Simulation summary

RbAsS3 (Immm, orthorhombic); HSE06 (remark: doubtful); direction-averaged hole mass mh (harmonic mean): 1.189 m0
6H-Ba3SrTa2O9; PBEsol; volume: 16.3 Å³ per atom [expt.: volume 16.35 Å³/atom (diffraction)]
Fe3Co (P2/m, monoclinic); PBEsol; crystal density: 8.444 g/cc; nearest-neighbor distance averaged over all atoms: 2.431 Å; lattice parameter a: 2.440 Å; lattice constant b: 3.980 Å; lattice constant c: 4.659 Å; interaxial angle β in the conventional cell: 100.1 deg
Ba4Bi2S (I4/mmm, tetragonal); LDA; calculated electronic band gap: 0.35 eV
BaSrAl4S8 (C222); TPSSh; calculated electronic band gap: 4.81 eV
C10H8BrN3O2 (P2_1/m, monoclinic), +2% biaxial strain in the (001) plane, other dimensions held; EV93 (remark: doubtful: the k-points may have missed a band edge, or a crossing of bands); direction-averaged hole mass mh (harmonic mean): 6.737 m0
Ag2CuPS4 (I-42m, tetragonal); rVV10+U; direction-averaged hole mass mh (harmonic mean): 0.992 m0
tetragonal scheelite lutetium niobate, +2.4% biaxial strain in the (001) plane, other dimensions held; SevenNet-l3i5 (machine-learned potential); E_strain: 15.47 meV atom⁻¹; average in-plane stress (tensile positive): 7.899 GPa
Ti5Mo4Al (P4/mmm, tetragonal); r²SCAN-L; spectral reflectance at 589 nm: 53.91 %; real part of the complex refractive index at 589 nm: 3.418; optical extinction coefficient at a wavelength of 589 nm: 3.185; real part of the complex refractive index at 193 nm: 0.924; optical extinction coefficient at a wavelength of 193 nm: 2.451
Sc2TaNbO8 (P2); HSE06; calculated electronic band gap: 5.31 eV
HfGeSi2O8 (P3, trigonal), +1.6% biaxial strain in the (0001) plane; TPSS; calculated min. direct gap: 4.704 eV
Mn5Co6Si (Immm, orthorhombic), +3% biaxial strain in the (001) plane; PBEsol (remark: doubtful); electronic density of states near the Fermi level (within about 0.4 eV): 0.732 states/eV per atom; E_strain: 25.50 meV atom⁻¹